DFT results

## CdO [Fm-3m]
r2SCAN meta-GGA results
ΔEf: -1.26 eV atom⁻¹
experimental value: formation enthalpy -258.4 kJ/mol (cubic, 298 K)

## AlN [F-43m]
DFT (PBE) results
ΔEf: -1.39 eV atom⁻¹
experimental value: AlN (P63mc): formation enthalpy -318 kJ/mol, or -1.65 eV/atom (298 K, Kubaschewski thermochemical tables)

## orthorhombic Sn₂Hg₂S₃Te [Pmmm]
PET-OMat-S (machine-learned potential) results
ΔEf: -0.18 eV atom⁻¹

## hexagonal NiFeGe [P6₃/mmc]
PET-OMat-S (machine-learned potential) results
remark: not the ground state
ΔEf: -0.15 eV atom⁻¹